DFT results

According to DFT-HSE06, Cu4ZrS4 (space group I-42m) has an electronic part of the relative permittivity (εel) of 6.83, a refractive index (RI) of 2.61, a birefringence Δn of 0.038, a below-gap reflectance of 0.199 and an αel of 26.0 Å³ per formula unit.
At the DFT-HSE06 level, tetragonal Ba₂Cu₂CoO₂S₂ (space group I4/mmm) shows an electronic part of the relative permittivity (εel) of 5.77, a refractive index (RI) of 2.40, a birefringence Δn of 0.047, a below-gap reflectance of 0.170 and an αel of 22.8 Å³ per formula unit.
According to DFT-HSE06, triclinic NaZn₂(HPO₄)(PO₄) (space group P1̄) has an electronic part of the relative permittivity (εel) of 2.37, a refractive index (RI) of 1.54, a birefringence Δn of 0.033, a below-gap reflectance of 0.045 and an αel of 13.4 Å³ per formula unit.
At the DFT-HSE06 level, cubic Bi₃Al₅O₁₂ (space group Ia3̄d) shows an electronic part of the relative permittivity (εel) of 4.38, a refractive index (RI) of 2.09, a birefringence Δn of 0.000, a below-gap reflectance of 0.125 and an αel of 29.2 Å³ per formula unit.
According to DFT-HSE06, hexagonal K₄Au₆S₅ (space group P6̄2c) has an electronic part of the relative permittivity (εel) of 4.69, a refractive index (RI) of 2.17, a birefringence Δn of 0.162, a below-gap reflectance of 0.136 and an αel of 51.0 Å³ per formula unit.
At the DFT-HSE06 level, rhombohedral Ba₄ZrO₆ (space group R3̄c) shows an electronic part of the relative permittivity (εel) of 3.83, a refractive index (RI) of 1.96, a birefringence Δn of 0.049, a below-gap reflectance of 0.105 and an αel of 23.4 Å³ per formula unit.
According to DFT-HSE06, rhombohedral Bi₆TeO₁₂ (space group R3̄) has an electronic part of the relative permittivity (εel) of 5.12, a refractive index (RI) of 2.26, a birefringence Δn of 0.118, a below-gap reflectance of 0.150 and an αel of 41.1 Å³ per formula unit.
At the DFT-r2SCAN level, trigonal GeSiO₄ (space group P3₁21) shows an electronic part of the relative permittivity (εel) of 2.63, a phonon contribution to the static permittivity of 2.56, a refractive index (RI) of 1.62, a birefringence Δn of 0.016, a below-gap reflectance of 0.056 and an αel of 6.58 Å³ per formula unit.
At the DFT-HSE06 level, monoclinic CaLa₂HfO₆ (space group P2₁/c) shows an electronic part of the relative permittivity (εel) of 3.99, a refractive index (RI) of 2.00, a birefringence Δn of 0.053, a below-gap reflectance of 0.111 and an αel of 17.3 Å³ per formula unit.
According to r2SCAN and r2SCAN+rVV10, tetragonal ZnAl₂Te₄ (space group P4̄2m) has an electronic part of the relative permittivity (εel) of 7.42, a phonon contribution to the static permittivity of 2.44, a refractive index (RI) of 2.72, a birefringence Δn of 0.011, a below-gap reflectance of 0.214 and an αel of 34.4 Å³ per formula unit.
According to DFT-r2SCAN, Ca5Al2P6 (space group Pbam) has an electronic part of the relative permittivity (εel) of 8.41, a phonon contribution to the static permittivity of 7.15, a refractive index (RI) of 2.90, a birefringence Δn of 0.127, a below-gap reflectance of 0.237 and an αel of 48.5 Å³ per formula unit.
According to DFT-HSE06, tetragonal AgGaGeSe₄ (space group I4̄) has an electronic part of the relative permittivity (εel) of 6.72, a refractive index (RI) of 2.59, a birefringence Δn of 0.018, a below-gap reflectance of 0.196 and an αel of 27.8 Å³ per formula unit.
At the r2SCAN and r2SCAN+rVV10 level, Ca5Al2Sb6 (space group Pbam) shows an electronic part of the relative permittivity (εel) of 11.8, a phonon contribution to the static permittivity of 5.96, a refractive index (RI) of 3.44, a birefringence Δn of 0.344, a below-gap reflectance of 0.302 and an αel of 70.3 Å³ per formula unit.
At the DFT-r2SCAN level, Sr₂LuNbO₆ double perovskite shows an electronic part of the relative permittivity (εel) of 4.33, a phonon contribution to the static permittivity of 27.2, a refractive index (RI) of 2.08, a birefringence Δn of 0.009, a below-gap reflectance of 0.123 and an αel of 17.3 Å³ per formula unit.
At the DFT-HSE06 level, glaserite-type K₃TmV₂O₈ shows an electronic part of the relative permittivity (εel) of 3.04, a refractive index (RI) of 1.74, a birefringence Δn of 0.000, a below-gap reflectance of 0.073 and an αel of 21.6 Å³ per formula unit.
According to DFT-HSE06, tetragonal LiUO₂(PO₄)·4H₂O (space group P4/n) has an electronic part of the relative permittivity (εel) of 2.45, a refractive index (RI) of 1.56, a birefringence Δn of 0.043, a below-gap reflectance of 0.048 and an αel of 16.5 Å³ per formula unit.
According to DFT-HSE06, orthorhombic GeB₃ (space group Imma) has an electronic part of the relative permittivity (εel) of 9.76, a refractive index (RI) of 3.12, a birefringence Δn of 0.412, a below-gap reflectance of 0.265 and an αel of 7.56 Å³ per formula unit.
According to DFT-HSE06, 3R-WS₂ (space group R3m) has an electronic part of the relative permittivity (εel) of 10.3, a refractive index (RI) of 3.21, a birefringence Δn of 1.302, a below-gap reflectance of 0.275 and an αel of 9.81 Å³ per formula unit. Experiment gives it an electronic permittivity of 6.8 (3R, along c, from reflectance at 0.83 um, at liquid-nitrogen temperature). Experiment gives WS2 (P63/mmc) a refractive index of 3.75 (at 1550 nm, in the basal plane, spectroscopic ellipsometry) and a size of the birefringence of 1.31 (roughly, optically negative, for light of 1,550 nm, by spectroscopic ellipsometry, on exfoliated multilayer flakes).
According to r2SCAN and r2SCAN+rVV10, monoclinic AgGaP₂S₆ (space group C2) has an electronic part of the relative permittivity (εel) of 6.57, a phonon contribution to the static permittivity of 5.90, a refractive index (RI) of 2.56, a birefringence Δn of 0.630, a below-gap reflectance of 0.192 and an αel of 31.9 Å³ per formula unit.
According to r2SCAN+U and HSE06, rhombohedral MgTi₂VO₆ (space group R3) has an electronic part of the relative permittivity (εel) of 6.79, a phonon contribution to the static permittivity of 19.0, a refractive index (RI) of 2.61, a birefringence Δn of 0.174, a below-gap reflectance of 0.198 and an αel of 16.2 Å³ per formula unit.
At the DFT-r2SCAN level, InAl11O17 (space group P63/mmc) shows an electronic part of the relative permittivity (εel) of 3.07, a phonon contribution to the static permittivity of 11.4, a refractive index (RI) of 1.75, a birefringence Δn of 0.016, a below-gap reflectance of 0.075 and an αel of 30.2 Å³ per formula unit.
According to r2SCAN+U and PBEsol+U, tetragonal Ba₃V₂O₇ (space group I4/mmm) (remark: has imaginary modes) has an electronic part of the relative permittivity (εel) of 6.00, a refractive index (RI) of 2.45, a birefringence Δn of 0.043, a below-gap reflectance of 0.177, an αel of 25.1 Å³ per formula unit and a frequency of the highest polar LO mode of 658 cm-1.
At the DFT-HSE06 level, tetragonal PbBi₂Nb₂O₉ shows an electronic part of the relative permittivity (εel) of 5.97, a refractive index (RI) of 2.44, a birefringence Δn of 0.123, a below-gap reflectance of 0.176 and an αel of 28.2 Å³ per formula unit.
According to DFT-HSE06, trigonal BiInV₂O₈ (space group P3̄m1) has an electronic part of the relative permittivity (εel) of 3.94, a refractive index (RI) of 1.99, a birefringence Δn of 0.152, a below-gap reflectance of 0.109 and an αel of 21.4 Å³ per formula unit.
At the r2SCAN and r2SCAN+rVV10 level, tetragonal SnF₄ (space group I4/mmm) shows an electronic part of the relative permittivity (εel) of 2.37, a phonon contribution to the static permittivity of 6.04, a refractive index (RI) of 1.54, a birefringence Δn of 0.007, a below-gap reflectance of 0.045 and an αel of 4.74 Å³ per formula unit.
At the DFT-HSE06 level, rhombohedral SrZn₃(CO₃)₄ (space group R32) shows an electronic part of the relative permittivity (εel) of 2.90, a refractive index (RI) of 1.70, a birefringence Δn of 0.185, a below-gap reflectance of 0.067 and an αel of 19.5 Å³ per formula unit.
At the DFT-r2SCAN level, monoclinic Sr₆ZnNb₂O₁₂ (space group C2/m) (remark: has imaginary modes) shows an electronic part of the relative permittivity (εel) of 4.11, a refractive index (RI) of 2.03, a birefringence Δn of 0.016, a below-gap reflectance of 0.115, an αel of 36.8 Å³ per formula unit and a frequency of the highest polar LO mode of 847 cm-1.
According to DFT-HSE06, PtAlTaO6 (space group P42nm) has an electronic part of the relative permittivity (εel) of 5.18, a refractive index (RI) of 2.28, a birefringence Δn of 0.156, a below-gap reflectance of 0.152 and an αel of 13.1 Å³ per formula unit.
According to DFT-r2SCAN, Ag5(PO4)Te (space group P4/nmm) has an electronic part of the relative permittivity (εel) of 6.62, a phonon contribution to the static permittivity of 6.75, a refractive index (RI) of 2.57, a birefringence Δn of 0.250, a below-gap reflectance of 0.194 and an αel of 28.1 Å³ per formula unit.
According to r2SCAN+U and HSE06, orthorhombic CaFe₂O₄ (space group Pnma) has an electronic part of the relative permittivity (εel) of 5.09, a phonon contribution to the static permittivity of 15.6, a refractive index (RI) of 2.26, a birefringence Δn of 0.081, a below-gap reflectance of 0.149 and an αel of 10.3 Å³ per formula unit.
At the r2SCAN+U and HSE06 level, tetragonal Mn₂ZrGe₄O₁₂ (space group P4/nbm) shows an electronic part of the relative permittivity (εel) of 3.52, a phonon contribution to the static permittivity of 8.40, a refractive index (RI) of 1.88, a birefringence Δn of 0.006, a below-gap reflectance of 0.093 and an αel of 24.9 Å³ per formula unit.
According to DFT-HSE06, monoclinic BaGaAlO₄ (space group C2) has an electronic part of the relative permittivity (εel) of 2.92, a refractive index (RI) of 1.71, a birefringence Δn of 0.033, a below-gap reflectance of 0.068 and an αel of 10.0 Å³ per formula unit.